MACE-MPA-0 (machine-learned potential) gives rhombohedral germanium monotelluride ((0001) in-plane biaxial strain of -1.6%) a mean atomic volume of 28.3 Å³ per atom. Measurements on unstrained GeTe (Fm-3m) find a volume of 26.81 Å³/atom (diffraction). PW91 predicts that A15 V3Sb [Pm-3n] has a mean atomic volume of 15.0 Å³ per atom. In the lab, it shows a volume of 14.71 Å³/atom (diffraction). PET-OMAD-S (machine-learned potential) predicts that AgAl3 [Pm-3m] has a mean atomic volume of 16.3 Å³ per atom. LAK gives B20 AlPt [P2_13] a mean atomic volume of 14.7 Å³ per atom. SCC-DFTB (tight binding) predicts that silicon-I has a mean atomic volume of 20.3 Å³ per atom. Experiment gives Si (Fd-3m) a volume of 20.02 Å³/atom (298 K, diffraction). PET-OMAD-S (machine-learned potential) gives body-centered cubic lithium metal ((001) in-plane biaxial strain of +1.6%) a mean atomic volume of 20.3 Å³ per atom. Experiment gives unstrained Li (Im-3m) a volume of 21.61 Å³/atom (293 K, diffraction). GFN1-xTB (tight binding) predicts that zinc blende indium(III) phosphide ((001) in-plane biaxial strain of -0.5%) has a mean atomic volume of 26.6 Å³ per atom. In experiments on unstrained InP (F-43m), the volume is 25.41 Å³/atom (diffraction). PET-MAD-S 1.6 (machine-learned potential) predicts that delta′-niobium mononitride [P6_3/mmc] ((0001) in-plane biaxial strain of +2%) has a mean atomic volume of 11.1 Å³ per atom. Experimentally, unstrained NbN (P63/mmc) has a volume of 10.55 Å³/atom (diffraction). PBE predicts that Al6La [Pm-3m] has a mean atomic volume of 31.9 Å³ per atom. LAK gives ordered In0.5Ga0.5P [P3m1] (+2.4% strain applied along the [0001] axis) a mean atomic volume of 24.2 Å³ per atom. PET-OMat-S (machine-learned potential) predicts that GaAlN2 [P4/mmm] (+2.4% biaxial strain in the (001) plane) has a mean atomic volume of 9.3 Å³ per atom. PBE gives B2 MgSc [Pm-3m] a mean atomic volume of 23.3 Å³ per atom. PBEsol predicts that zinc blende gallium(III) arsenide [F-43m] has a mean atomic volume of 23.0 Å³ per atom. As measured, GaAs (F-43m) has a volume of 22.59 Å³/atom (diffraction). PBEsol gives half-Heusler BiCuMg a mean atomic volume of 21.2 Å³ per atom. PBEsol predicts that cubic antiperovskite NSbSr3 ((111) in-plane biaxial strain of +2.4%) has a mean atomic volume of 28.0 Å³ per atom. PBE predicts that C [Fd-3m] (at 16 GPa) has a mean atomic volume of 5.5 Å³ per atom. In the lab, C (Fd-3m) at ambient pressure shows a volume of 5.67 Å³/atom (303 K, diffraction). PBEsol gives LuPd2Si2 [I4/mmm] a mean atomic volume of 16.2 Å³ per atom. r²SCAN+D3(BJ) gives Nowotny–Juza CdLiN a mean atomic volume of 12.4 Å³ per atom. PBEsol predicts that BaHgO2 [R-3m] has a mean atomic volume of 23.4 Å³ per atom. In experiments on BaHgO2 (P6322), the volume is 20.59 Å³/atom (diffraction). PBE predicts that LaNi2P2 [I4/mmm] has a mean atomic volume of 15.6 Å³ per atom. Experiment gives it a volume of 15.47 Å³/atom (diffraction). PET-OMAD-S (machine-learned potential) predicts that Co2HfSi2 [I4/mmm] has a mean atomic volume of 13.0 Å³ per atom. PBEsol gives CNNaO [R3m] a mean atomic volume of 14.1 Å³ per atom. Experimentally, it has a volume of 13.93 Å³/atom (diffraction). LDA gives rock salt zirconium mononitride [Fm-3m] a mean atomic volume of 11.7 Å³ per atom. As measured, it has a volume of 11.99 Å³/atom (diffraction). PBE predicts that strontium monosilicide [Cmcm] has a mean atomic volume of 27.8 Å³ per atom. When it is measured, the volume is 27.64 Å³/atom (diffraction).